First-principles data

Calculations on P at the S position (P(S)) in tetragonal MnYb2S4 [I41/amd] (sublattice concentration 1/16) with PBEsol (remark: 4f moments left out) yield a density of states N(E) averaged over approximately EF ± 0.4 eV of 0.144 states/eV per atom, a spin polarization near EF of 92.92 %, a total spin magnetic moment of the cell of 19 μ_B and a max. atomic spin moment ms of 4.194 μ_B. With PET-OMAD-S (machine-learned potential), we obtain for 2H-barium nickelate [P63/mmc] a V/N of 13.0 A^3/atom. In experiments on it, the volume is 13.20 Å³/atom (diffraction). With PET-OMat-S (machine-learned potential), we obtain for tetragonal InCrHf2 [P4/mmm] (remark: without LO-TO splitting) an ω_max(Γ) of 197 1/cm. Calculations on orthorhombic AlIn2Sb3 [Cmc21] with PBEsol yield an E_form of 0.01 eV/atom. With LDA, we obtain for monoclinic Ni5IrCoMn2 [Cm] a net spin moment of 1.07 μB/atom. Calculations on the neutral Te vacancy (V(Te)) (next to 3 La, 1 Sc and 2 Y) in monoclinic ScY2La3Te6 [C2/m] (cell size N_atoms = 36) with HSE06 yield a density of states N(E) averaged over approximately EF ± 0.4 eV of 0.564 states/eV per atom. With r2SCAN, we obtain for the neutral Te vacancy (V(Te)) in orthorhombic AlCuSeTe [I212121] (cell size N_atoms = 32) an average outward displacement of the defect's nearest neighbors of 0.011 Å and a largest displacement of a host atom of 0.676 Å. Calculations on a neutral Ni-on-In antisite (Ni(In)) in tetragonal BiIn2Ni8 [P4/mmm] (cell size N_atoms = 44) with r2SCAN yield an average outward displacement of the defect's nearest neighbors of -0.110 Å and a largest displacement of a host atom of 0.149 Å. Calculations on Cs2PdTeSe [Pmc21] with HSE06 yield a compression modulus of 23 GPa. Calculations on a (110)-oriented film of NiCo4 (film thickness ~8 Å, {210}-oriented with respect to the parent cubic axes, Cu in place of the outermost Co) with PBEsol yield an avg. NN distance rNN of 2.381 Å, a thickness between the outermost atoms of 6.907 Å and a substituent–host nearest-neighbor distance in the film of 2.421 Å. Calculations on the (110) surface of Ni4Zn [I4/m] (11.7 Å film) with LDA yield a density of states N(E) averaged over approximately EF ± 0.2 eV of 1.528 states/eV per atom, a spin polarization near EF of -56.41 % and a max. atomic spin moment ms of 0.462 μ_B. Calculations on Hf at the Sc position (Hf(Sc)) (8-fold site) in hexagonal Sc5Ge3 [P63/mcm] (sublattice concentration 1/20) with r2SCAN yield an a-axis length of 7.935 Å, a lattice constant c of 5.887 Å, a mean distance between the dopant and its 8 nearest neighbours of 2.866 Å and a relative change in volume per atom of -0.261 %.